{"formula": "K2Li2OI2", "sg": "I4/mmm", "xc": "HSE06@PBE", "calculated smallest direct gap [eV]": 4.323}
{"formula": "ordered MoSe0.5Te1.5", "sg": "P3m1", "case": "uniaxial strain ∥ [0001]: +1%", "xc": "rVV10", "calculated smallest direct gap [eV]": 0.744}
{"formula": "TaNbO5", "sg": "Pmc21", "case": "-0.75% uniaxial strain along [010]", "xc": "PBE", "calculated smallest direct gap [eV]": 2.703}
{"formula": "AlB3N4", "sg": "Imm2", "case": "at 3 GPa", "xc": "HSE03", "calculated smallest direct gap [eV]": 3.957}
{"formula": "ordered CsTlI1.5Cl1.5", "sg": "R3m", "case": "+1% equibiaxial strain in (0001)", "xc": "HSE06@PBE", "calculated smallest direct gap [eV]": 1.771}
{"formula": "2H-SiC", "sg": "P63mc", "case": "wurtzite-type initial configuration", "xc": "HSE06", "calculated smallest direct gap [eV]": 5.083, "expt.": "SiC (3C, F-43m): smallest direct gap 6.0 eV (298 K)"}
{"formula": "BiSbSTe2", "sg": "Pm", "xc": "PBE", "calculated smallest direct gap [eV]": 0.304}
{"formula": "cubic RbPbI3", "case": "with the lattice vectors of CsPbI3", "xc": "GW (G0W0 from PBE)", "calculated smallest direct gap [eV]": 2.127}
{"formula": "Ge5STe4", "sg": "Cm", "xc": "GLLB-SC", "calculated smallest direct gap [eV]": 1.054}
{"formula": "cubic SrTiO3", "case": "uniaxial strain ∥ [111]: +3%", "xc": "rSCAN", "calculated smallest direct gap [eV]": 2.378, "expt.": "unstrained SrTiO3 (perovskite, Pm-3m): smallest direct gap 3.75 eV (ellipsometry)"}
{"formula": "ordered Zr0.8Hf0.2S2", "sg": "Immm", "xc": "HSE06", "calculated smallest direct gap [eV]": 0.529}
{"formula": "YAgOS", "sg": "I-4m2", "case": "pressure: 6 GPa", "xc": "HSE06", "calculated smallest direct gap [eV]": 2.053}
{"formula": "Li3NbS4", "sg": "P-43m", "xc": "r2SCAN", "calculated smallest direct gap [eV]": 3.397}
{"formula": "ordered In0.5Ga0.5S0.75Te0.25", "case": "two-dimensional crystal", "xc": "HSE06", "calculated smallest direct gap [eV]": 1.951}
{"formula": "ordered WSe1.25Te0.75", "sg": "Cm", "xc": "PBE+D3(BJ)", "calculated smallest direct gap [eV]": 0.918}
{"formula": "SrTeO3", "sg": "P21/m", "xc": "r²SCANh", "calculated smallest direct gap [eV]": 2.606}
{"formula": "ordered Sn0.2Si0.8C", "sg": "R3m", "xc": "HSE06", "calculated smallest direct gap [eV]": 3.387}
{"formula": "baddeleyite-type HfO2", "case": "uniaxial strain ∥ [010]: +0.8%", "xc": "HSE06+D3(BJ)", "calculated smallest direct gap [eV]": 5.723, "expt.": "unstrained HfO2 (monoclinic, P21/c): smallest direct gap 5.61 eV (powder, 300 K, diffuse reflectance)"}
{"formula": "ordered ScIn0.5Ga0.5O3", "sg": "R3", "xc": "HSEsol", "calculated smallest direct gap [eV]": 4.803}
{"formula": "GaAlN2", "sg": "P3m1", "case": "+0.75% biaxial strain in the (0001) plane", "xc": "HSE06@PBE", "calculated smallest direct gap [eV]": 3.906}
{"formula": "HfSSe", "sg": "C2/m", "xc": "HSE06", "calculated smallest direct gap [eV]": 1.123}
{"formula": "AlB2N3", "sg": "R32", "xc": "rVV10", "calculated smallest direct gap [eV]": 1.251}
{"formula": "Mg2SnSiAs4", "sg": "I-4", "xc": "HSE06", "calculated smallest direct gap [eV]": 1.845}
{"formula": "ordered BaTi0.5Zr0.5O3", "sg": "P4/mmm", "xc": "PBE", "calculated smallest direct gap [eV]": 2.062}
{"formula": "GaHfN2F", "sg": "P-6m2", "xc": "GW (G0W0 from PBE)", "calculated smallest direct gap [eV]": 2.443}
{"formula": "LuY2Ni3Sb3", "sg": "P3m1", "case": "+2% uniaxial strain along [11-20]", "xc": "PBE", "calculated smallest direct gap [eV]": 0.915}
{"formula": "rhombohedral AgBiSe2", "case": "+2.4% equibiaxial strain in (11-20)", "xc": "GLLB-SC", "calculated smallest direct gap [eV]": 1.427}
{"formula": "ScAl4BN6", "sg": "P3m1", "case": "at 1.5 GPa", "xc": "HSEsol", "calculated smallest direct gap [eV]": 3.538}
{"formula": "tetragonal WO3", "sg": "P4/nmm", "case": "+2.25% [001] uniaxial strain, lateral dimensions fixed", "xc": "HSE06@PBE", "calculated smallest direct gap [eV]": 2.204, "expt.": "unstrained WO3 (P21/c): smallest direct gap 3.5 eV (direct optical gap, photoelectrochemical)"}
{"formula": "ordered Hf0.5Zr0.5GeO4", "sg": "I-4", "case": "+1% equibiaxial strain in (100)", "xc": "HSE06@PBE", "calculated smallest direct gap [eV]": 5.918}
{"formula": "LuYAl2O6", "sg": "P4/mmm", "case": "pressure: 1.5 GPa", "xc": "HSE06@PBE", "calculated smallest direct gap [eV]": 5.518}
{"formula": "ordered Ca0.5Sr0.5SnO3", "sg": "Pmm2", "xc": "PBE+rVV10L", "calculated smallest direct gap [eV]": 1.859}